Formula; Symmetry; Method; ΔE_f [eV atom⁻¹]; observed
Sn2LiRbO3; R-3c, rhombohedral; r2SCAN+rVV10; -1.67; -
GaRh2Fe3; P-3m1, trigonal; r2SCAN+rVV10; -0.34; -
WCa2O5; Pna21, orthorhombic; r2SCAN meta-GGA; -2.95; -
ordered Rb0.5Li0.5BeF3; P1, triclinic; r2SCAN+rVV10; -3.40; -
anti-Th3P4-type La4Sb3; -; r2SCAN meta-GGA; -1.33; formation enthalpy = -832.1 kJ/mol (300 K, direct-reaction isoperibol calorimetry)
InOsSc2; P4/mmm, tetragonal; r2SCAN meta-GGA; -0.59; -
LiNb3O8; P21/c; HSE06 hybrid DFT; -2.72; -
BaNdO4B; P-62m, hexagonal; r2SCAN meta-GGA; -3.23; -
Gd2LiS3; C2/c, monoclinic; r2SCAN meta-GGA; -2.14; -
AgMgGe; P4/nmm, tetragonal; DFT (PBEsol); -0.14; -
AlLiSb; P-3m1, trigonal; r2SCAN+rVV10; -0.35; -
ZnNaAs; P4/nmm, tetragonal; r2SCAN meta-GGA; -0.54; -
NbTaBaO6; Pmc21, orthorhombic; DFT (PBEsol); -3.00; -
InLiGeTe4; Pc, monoclinic; r2SCAN+rVV10; -0.43; -
CoLiSi2; Cmcm, orthorhombic; DFT (PBE); -0.37; -
Ga3Si2HSe3; P-3m1, trigonal; r2SCAN+D4; -0.44; -
NbO2I; Ama2; vdW-DF-cx; -2.08; -
defect chalcopyrite Al2HgS4; -; HSE06+D3; -0.97; -
BiLaLiSb; Cmcm, orthorhombic; r2SCAN+rVV10; -0.79; -
SbBrF2; Pmn21; r2SCAN+rVV10; -1.86; -
Ga9As7S2Cl2; Imm2, orthorhombic; vdW-DF3-opt2; -0.51; -
Sn3Al2Nb2Ti8; P-6m2, hexagonal; r2SCAN meta-GGA; -0.33; -
IrRuO4; Cmmm, orthorhombic; r2SCAN meta-GGA; -1.08; -
ZrAg2SrF8; I422, tetragonal; r2SCAN meta-GGA; -3.14; -
Pt2SrSb2; P4/nmm, tetragonal; r2SCAN meta-GGA; -0.85; -
BiMgK; P4/nmm, tetragonal; r2SCAN+rVV10; -0.62; -
ZnRe2; P63/mmc, hexagonal; r2SCAN meta-GGA; 0.02; -
AuBa3; R-3m, rhombohedral; r2SCAN meta-GGA; -0.39; -
Hg3Ga2S2Br4; C2/m; r2SCAN+rVV10; -0.66; -
AlGaSr; Pnma, orthorhombic; r2SCAN meta-GGA; -0.44; -
SnMgNa5Sb; P-6m2, hexagonal; r2SCAN+rVV10; -0.41; -
NbYC2; P-6m2, hexagonal; r2SCAN meta-GGA; -0.49; -